Calculated properties

With PET-OMAD-S (machine-learned potential), we obtain for TiSiC2 (P63mc) (+3% biaxial strain in the (0001) plane, other dimensions held) an energy difference ΔE with respect to the unstrained lattice of 26.16 meV atom⁻¹ and an average of the two in-plane principal stresses (tension taken as positive) of 11.22 GPa.
With PBE+D3(BJ), we obtain for GaInS₂ (#186) a heat of formation of -0.63 eV per atom.
With SCAN, we obtain for CrHf₂N₄Ti (#10) a mean density of states in a window of roughly ±0.2 eV centred on EF of 0.370 states/eV per atom, a spin polarization near the Fermi level of 2.51 % and a maximum site-projected spin moment of 0.505 μB.
Calculations on Ge₄Si (#74) (-0.75% biaxial strain in the (010) plane) with GFN1-xTB (tight binding) yield a mean atomic volume of 23.6 Å³/atom.
Calculations on Cu₅Mg₂ (#139) (+3% biaxial strain in the (001) plane) with r2SCAN+D4 yield a mean density of states in a window of roughly ±0.2 eV centred on EF of 0.324 states/eV per atom.
Calculations on FeCo4Ni3 (P-4m2) with MACE-MPA-0 (machine-learned potential) yield a VRH shear modulus G of 101.2 GPa, a Hill Young's modulus EH of 259.1 GPa, an elastic stiffness c11 of 273.3 GPa, an elastic stiffness c12 of 151.5 GPa, an elastic stiffness c13 of 157.8 GPa and an elastic stiffness c33 of 295.7 GPa.
With PBEsol, we obtain for KY2CuS4 (Cmcm) an electron band mass of 0.72 mₑ.
Calculations on Pb2HgZnS4 (Cm) with PBE0 yield a calculated Eg^dir of 2.264 eV.
Calculations on Ga6PN5 (P31m) (+1% biaxial strain in the (0001) plane) with GFN1-xTB (tight binding) yield an energy difference ΔE with respect to the unstrained lattice of 1.738 meV atom⁻¹ and an average of the two in-plane principal stresses (tension taken as positive) of 1.879 GPa.
Calculations on AlGaO₆Sc₂ (#146) with MACE-MPA-0 (machine-learned potential) yield a mean atomic volume of 10.5 Å³/atom.
Calculations on Cd2SSe (R-3m) with PET-OMat-S (machine-learned potential) yield a mean atomic volume of 22.3 Å³/atom.
Calculations on As₂CoFe (#31) (+1.2% biaxial strain in the (001) plane) with PBEsol yield an energy difference ΔE with respect to the unstrained lattice of 3.794 meV atom⁻¹ and an average of the two in-plane principal stresses (tension taken as positive) of 3.990 GPa.
Calculations on MnNi (#123) (on the lattice of MnPd) with LDA yield a net magnetization of 0.00 Bohr magnetons per atom.
Calculations on Ge₂HfO₆Zr (#123) (at 10 GPa) with SevenNet-l3i5 (machine-learned potential) yield a mean atomic volume of 13.2 Å³/atom.
Calculations on AsGaInP (#156) (+1.2% biaxial strain in the (0001) plane) with PBEsol yield a calculated E_gap of 0.00 eV.
Calculations on nickel disilicide (NiSi₂) (#139) with PBE yield an electronic DOS g(EF) of 0.572 states/eV per atom, an avg. Fermi velocity vF of 6.241 10⁵ m/s and an energy relative to the fluorite phase of 364.1 meV atom⁻¹.
With optB88-vdW, we obtain for NiPdSi (#156) (+1.5% uniaxial strain along [1-100], other dimensions held) (remark: doubtful: it relaxed to a cell whose proportions differ from the given one's by over 8%) a calculated E_gap of 0.00 eV.
Calculations on Si5C3Ge2 (I-4m2) (-0.8% biaxial strain in the (001) plane) with GFN1-xTB (tight binding) yield a mean atomic volume of 15.0 Å³/atom.
In experiments on unstrained Pd0.5Co0.5 (alloy), the band gap is 0 eV (metallic, no gap). Calculations on CoPd (#166) (+2% uniaxial strain along [0001], other dimensions held) with PBEsol yield a calculated E_gap of 0.00 eV.
With LDA, we obtain for Mo2C (Pbcn) (at 7.5 GPa) a frequency of the lowest Γ-point optical mode (negative values denote imaginary frequencies) of 151.1 cm-1.
Measurements on unstrained Al2Ru (Fddd) find a band gap of 0.3 eV (polycrystal, 95% dense, Arrhenius fit of resistivity above 500 K). Calculations on Al₂Ru (#70) (+2% uniaxial strain along [100]) with r2SCAN0 yield a calculated E_gap of 1.44 eV.
Measurements on unstrained V2O5 (Pmmn) find a volume of 12.80 Å³/atom (292 K, diffraction). With PBEsol, we obtain for alpha-V2O5 (Pmmn) (+0.5% biaxial strain in the (100) plane) a mean atomic volume of 12.7 Å³/atom.
With MACE-MPA-0 (machine-learned potential), we obtain for Al₆GaInN₈ (#12) a frequency of the lowest Γ-point optical mode (negative values denote imaginary frequencies) of 119.3 cm-1.
With r2SCAN, we obtain for ScAu2FeO4 (C2/m) (-1% biaxial strain in the (001) plane) a net magnetization of 0.00 Bohr magnetons per atom.
With PET-OMAD-S (machine-learned potential), we obtain for AsIrPPb (#156) (remark: doubtful: it relaxed to a cell whose proportions differ from the given one's by over 8%) an elastic stiffness c11 of 79.92 GPa, an elastic stiffness c12 of 71.60 GPa, an elastic stiffness c13 of 58.49 GPa, an elastic stiffness c33 of 67.77 GPa and an elastic stiffness c44 of -3.51 GPa.
With LDA, we obtain for Al₃AsSb₂ (#44) (+1.6% biaxial strain in the (001) plane) a frequency of the lowest Γ-point optical mode (negative values denote imaginary frequencies) of 65.54 cm-1.
Calculations on Nb2TiVSe8 (C2/m) (-0.75% biaxial strain in the (001) plane) with MACE-MPA-0 (machine-learned potential) yield an energy difference ΔE with respect to the unstrained lattice of 0.869 meV atom⁻¹ and an average of the two in-plane principal stresses (tension taken as positive) of -0.895 GPa.
With PBE, we obtain for zinc tin trioxide (ZnSnO₃) (#62) a mean atomic volume of 11.5 Å³/atom.
Calculations on LaPt₅ (#191) with TPSS yield a mean density of states in a window of roughly ±0.2 eV centred on EF of 0.716 states/eV per atom.
With PBE, we obtain for YCo3AlSi (P6/mmm) a theoretical density of 6.243 g/cc, a nearest-neighbor distance averaged over all atoms of 2.424 angstrom, a unit-cell edge length a of 5.241 angstrom and a unit-cell edge length c of 7.175 angstrom.
With r2SCAN, we obtain for K2CrO4 (Cmcm) a frequency of the lowest Γ-point optical mode (negative values denote imaginary frequencies) of -32.77 cm-1.
With HSEsol, we obtain for an isolated sheet of molybdenum sulfoselenide (MoSeS) a calculated Eg^dir of 2.244 eV.